compound & symmetry & lab value & theory & formation energy [eV per atom] \\
\hline
SrIrPb$_{2}$ & #63 & - & rev-vdW-DF2 & -0.27 \\
Li$_{4}$NiSn$_{4}$O$_{12}$ & #4 & - & r2SCAN & -1.81 \\
Bi$_{5}$Ir$_{3}$Mo$_{12}$O$_{48}$ & #146 & - & r2SCAN & -1.79 \\
RbReO4 & I41/a & formation enthalpy = -256.9 kcal/mol, or -1.857 eV/atom (298 K) & r2SCAN+rVV10 & -2.06 \\
Os2Al2Si & I4/mmm & - & r2SCAN & -0.46 \\
La3ThN4 & Pm-3m & - & r2SCAN & -1.59 \\
Sc$_{3}$Hf$_{11}$C$_{13}$ & #10 & - & r2SCAN & -0.99 \\
Co$_{2}$(SeO$_{3}$)(TeO$_{3}$) & #148 & - & r2SCAN+U+rVV10 & -1.14 \\
Ni$_{2}$CuAl & #225 & Ni2CuAl (alloy, Pm-3m): formation enthalpy = -155.6 kJ/mol (high-temperature direct reaction calorimetry) & r2SCAN & -0.36 \\
scheelite-type bismuth arsenate & - & BiAsO4 (phase not stated): formation enthalpy = -795.21 kJ/mol (298.15 K) & r2SCAN & -1.42 \\
Pt3Cd7 & Imm2 & - & r2SCAN & -0.30 \\
YHf$_{2}$Re$_{6}$ & #141 & - & r2SCAN & -0.31 \\
LiMgMnIn$_{13}$GaAs$_{16}$ & #1 & - & r2SCAN+rVV10 & -0.37 \\
Na4Li2(O2)(SO4)2 & I4/mmm & - & r2SCAN & -1.82 \\
Co2Pt3 & I4/mmm & - & r2SCAN & -0.14 \\
ScPd$_{4}$Cd$_{3}$ & #139 & - & r2SCAN & -0.61 \\
BaLa$_{4}$Au$_{4}$ & #71 & - & r2SCAN & -0.76 \\
NaPt4CdSi2 & I4/mmm & - & r2SCAN & -0.25 \\
SrBe$_{4}$O$_{5}$ & #52 & - & r2SCAN & -2.85 \\
W$_{4}$Pd$_{2}$C$_{3}$ & #194 & - & r2SCAN & -0.10 \\
Cu$_{4}$Ge & #87 & - & r2SCAN & 0.02 \\
MnOs2 & Cmcm & - & r2SCAN & -0.01 \\
BK2RbS5Sn & Cm, no. 8 & - & r2SCAN+rVV10 & -1.03 \\
Cs4Co2W2N7 & P-1 & - & r2SCAN & -0.40 \\